Simulation summary

RbCa(OH)3 (P1, no. 1) was studied in r²SCAN+rVV10, where its atomic volume equals 13 Å^3/atom.
Within r²SCAN+rVV10, strontium hydroxyfluoride (Sr(OH)F) (Cm, no. 8) is found to have an atomic volume of 12 Å^3/atom.
Within r²SCAN, SrMo2O7 (P2/c, no. 13) is found to have an atomic volume of 19 Å^3/atom.
Ho3Hg (Pnma, no. 62) was studied in PBE, where its atomic volume equals 29 Å^3/atom.
Within r²SCAN, Sr2BeMnN4 (Cmc21) is found to have an atomic volume of 13 Å^3/atom.
Within HSEsol, BaMg4GeSb2 (R3m) is found to have an atomic volume of 28 Å^3/atom.
Within r²SCAN+rVV10, Cs2AuICl6 (P21/c, no. 14) is found to have an atomic volume of 34 Å^3/atom.
KV3Te3 (P-6) was studied in PBEsol, where its atomic volume equals 25 Å^3/atom.
CuFe2O2Cl4 (P42/m) was studied in r²SCAN+rVV10, where its atomic volume equals 22 Å^3/atom.
GdRhF6 (R-3, no. 148) was studied in r²SCAN, where its atomic volume equals 15 Å^3/atom.
strontium molybdate(IV) (SrMoO3) (C2/m, no. 12) was studied in r²SCAN+U, where its atomic volume equals 13 Å^3/atom.
SrNi3O6 (R3, no. 146) was studied in r²SCAN+rVV10, where its atomic volume equals 10 Å^3/atom.
RbGd2CuSe4 (Cmcm) was studied in r²SCAN+rVV10, where its atomic volume equals 26 Å^3/atom. Measurements on it find a volume of 26.63 Å³/atom (diffraction).
Ba2FeSbO6 (Cmmm, no. 65) was studied in PBE+U, where its atomic volume equals 14 Å^3/atom.
Within r²SCAN+U+rVV10, MnPoBr6 (P-31c, no. 163) is found to have an atomic volume of 32 Å^3/atom.
BaMg4GeSi2 (P4/mmm, no. 123) was studied in r²SCAN, where its atomic volume equals 23 Å^3/atom.